monoclinic Ba3Ti3O8 (C2/m, #12), under uniaxial strain of -2% in the [100] direction | PET-OMat-S (machine-learned potential) | atomic volume 14.2 Å3/atom
TlGaTeSe (P4/mbm) | MACE-MPA-0 (machine-learned potential) | atomic volume 30.5 Å3/atom
monoclinic ordered Sn0.5Si0.5O2 (P2_1/c, #14) | GGA-PBEsol | atomic volume 9.8 Å3/atom
hexagonal CsVBr3 (P6_3/mmc, #194), +4.5% biaxial strain parallel to (10-10) | GGA-PBEsol (remark: not the ground state) | atomic volume 32.8 Å3/atom; vs experiment: unstrained CsVBr3 (P63/mmc): volume = 31.36 Å³/atom (diffraction)
orthorhombic titanium monosilicide (Cmmm, #65), 5 GPa | DFT-LDA | atomic volume 13.3 Å3/atom
rhombohedral NiZn (R-3m, #166) | SevenNet-l3i5 (machine-learned potential) | atomic volume 12.3 Å3/atom; vs experiment: NiZn (Pm-3m): volume = 12.30 Å³/atom (diffraction)
orthorhombic LaNiHgSi (Cmmm, #65), -1% biaxial strain parallel to (001) | PET-OMat-S (machine-learned potential) | atomic volume 20.6 Å3/atom
orthorhombic ordered W0.5Mo0.5 (Ama2, #40), +1.2% biaxial strain parallel to (010) | GGA-PBEsol | atomic volume 16.0 Å3/atom